DFT results

Nb3Ag2 (I4/mmm, no. 139) / DFT-HSE06 / theoretical band gap 0.00 eV
La5CoSn (P4/mmm), neutral Co-on-Sn antisite, 28-atom cell / DFT-r2SCAN / density of states N(E) averaged over approximately EF ± 0.4 eV 1.188 states/eV per atom
HfZr2Pt3Al3 (Amm2, no. 38) / DFT-r2SCAN (remark: doubtful: the cells may differ in a second way, such as a distortion that only some of them made, so their differences needn't come from the stated change) / density of states N(E) averaged over approximately EF ± 0.4 eV 0.572 states/eV per atom
CaZnSbH (R3m, no. 160), Sn incorporated on the Sb sublattice, 12.5% Sn doping / DFT-r2SCAN / a 4.306 angstrom / lattice parameter c 15.90 angstrom / mean dopant–neighbour distance over the 3 closest atoms 2.657 angstrom / relative change in mean atomic volume -0.187 %
AgCu7 (Cmmm, no. 65), Li incorporated on the Ag sublattice, 1 of 4 replaced / BEEF-vdW (remark: doubtful: it includes the strain energy of another functional's geometry) / substitution energy -0.59 eV
chalcopyrite CdGeAs2 (I-42d), Sb substituting for Ge, 1 in 10 / DFT-r2SCAN / a 6.005 angstrom / lattice parameter c 11.44 angstrom / mean dopant–neighbour distance over the 4 closest atoms 2.663 angstrom / relative change in mean atomic volume 2.044 %
Ti3B4 (C2/m, no. 12), In incorporated on the Ti sublattice (7-fold site), 1 of 15 replaced / DFT-PBEsol / density of states N(E) averaged over approximately EF ± 0.4 eV 0.367 states/eV per atom
NbW3S8 (Pm), Bi substituting for S (site 7 of 8), 1 in 32 / rVV10 / density of states N(E) averaged over approximately EF ± 0.4 eV 0.290 states/eV per atom
TiTaC (R3m, no. 160) / DFT-HSE06 / density of states N(E) averaged over approximately EF ± 0.4 eV 0.440 states/eV per atom
Ta2Nb6Co (Immm) / PET-OMat-S (machine-learned potential) / average volume per atom 17.5 Å^3/atom
Mn4Pd5Ag (P4/mmm, no. 123), Fe incorporated on the Mn sublattice (next to 1 Ag, 5 Mn and 8 Pd), 25% Fe doping / DFT-HSE06 (remark: not the ground state) / density of states N(E) averaged over approximately EF ± 0.4 eV 0.308 states/eV per atom / spin polarisation near the Fermi level -23.19 % / M_tot per cell 18.47 Bohr magnetons / largest single-site spin moment (m_max) 4.498 Bohr magnetons
SrRuIrO6 (P312), neutral Sr interstitial, 27-atom cell / DFT-HSE06 (remark: doubtful) / theoretical largest eigenvalue gap in the neighborhood of the Fermi level 1.489 eV / theoretical energy gap between occupied and unoccupied states 1.489 eV / M_tot per cell 5 Bohr magnetons / largest single-site spin moment (m_max) 2.015 Bohr magnetons
KSO4 (P-1, no. 2) / M11 / theoretical largest eigenvalue gap in the neighborhood of the Fermi level 12.20 eV / theoretical energy gap between occupied and unoccupied states 12.20 eV
GaAl5N4P2 (P3m1, no. 156), As incorporated on the P sublattice (next to 4 Al), 1 of 8 replaced / DFT (LDA) (remark: doubtful: it includes the strain energy of another functional's geometry) / substitution energy 0.85 eV
Ga6Al2NP7 (Cm), neutral Al vacancy (site 2 of 2), 48-atom cell, from the pure elements / r²SCAN+D3(BJ) / defect formation energy 5.18 eV
PtTe5 (Cmmm, no. 65) / r²SCAN+SOC / density of states N(E) averaged over approximately EF ± 0.2 eV 0.274 states/eV per atom
Ni4ZnO5(100) surface (C2/m, no. 12), slab thickness = 12.8 Å / DFT-r2SCAN (remark: not the ground state) / net spin moment 0.67 μ_B/atom
Y3GeC (Cmcm), neutral Ge-on-C antisite, 30-atom cell, from the pure elements / DFT-HSE06 (remark: doubtful: it includes the strain energy of another functional's geometry) / defect formation energy 0.16 eV
beta-GaSe (P63/mmc), Au substituting for Ga, 1 in 16 / DSH / theoretical largest eigenvalue gap in the neighborhood of the Fermi level 0.774 eV; vs experimental value: undoped GaSe (P63/mmc): band gap 2.0 eV
ZrTiVSe6 (Cm, no. 8) / rVV10 / ΔE_mix vs. C2/m Ti2VSe6 and C2/m Zr2VSe6 7.031 meV/atom / Poisson's ratio νH in the Hill approximation 0.356
Zn3WN4 (I-42m, no. 121) / DFT-HSE06 / theoretical largest eigenvalue gap in the neighborhood of the Fermi level 3.341 eV / theoretical energy gap between occupied and unoccupied states 3.341 eV; vs experimental value: Zn3WN4 (Pmn21): band gap 4.0 eV (powder, diffuse reflectance)
KNaSmNbO5 (P4/nmm) / DFT-PBEsol / net spin moment 0.56 μ_B/atom
CrPd9Au2 (P4/mmm, no. 123), neutral antisite Au on the Pd sublattice (site 2 of 4), 24-site supercell / DFT-r2SCAN (remark: not the ground state; doubtful) / M_tot per cell 6.883 Bohr magnetons
MgHg4Te5(010) surface (R3m, no. 160), slab thickness = 9.2 Å / HISS / theoretical band gap 1.81 eV
Ge9Si7 (R3m), neutral Ge vacancy (site 6 of 9), 48-atom cell, Ge-rich / DFT-r2SCAN (remark: doubtful) / defect formation energy 2.73 eV
Ga2AlPAs2 (P3m1), neutral Al vacancy (next to 1 As and 3 P), 48-atom cell / DFT-PBEsol (remark: doubtful: the moment doesn't fit the electron count, so bands are partly filled on this k-mesh) / M_tot per cell 0.508 Bohr magnetons / largest single-site spin moment (m_max) 0.075 Bohr magnetons
Hg3P2Cl2 (P-1, no. 2) / HSE06+D3 / a 4.331 angstrom / cell parameter along the b axis 5.776 angstrom / lattice parameter c 8.278 angstrom / calculated density 6.294 g/cm3 / average nearest-neighbor distance 2.354 angstrom / mean nearest-neighbour (NN) distance of phosphorus for a coordination number of 3 2.352 angstrom
CaAgCuSi2 (I-4m2), (100) surface, 6.2 Å film / PET-OMat-S (machine-learned potential) / surface energy γ 1.01 J/m2
SrCuAs(11-20) surface (P-6m2, no. 187), slab thickness = 4.2 Å / DFT-PBEsol / theoretical minimum direct band gap 0.388 eV
cadmium iodide (CdI2), neutral I vacancy in a sheet, 36-site supercell / DFT-HSE06 / vacuum work function 3.71 eV
scandium iodide (ScI3), Y incorporated on the Sc sublattice in a sheet, 1 of 8 replaced / N12-SX / ionization potential 6.79 eV
lautite (CuAsS) (Pnma, no. 62), N incorporated on the S sublattice, 1 of 8 replaced / PET-OMat-S (machine-learned potential) / substitution energy 1.83 eV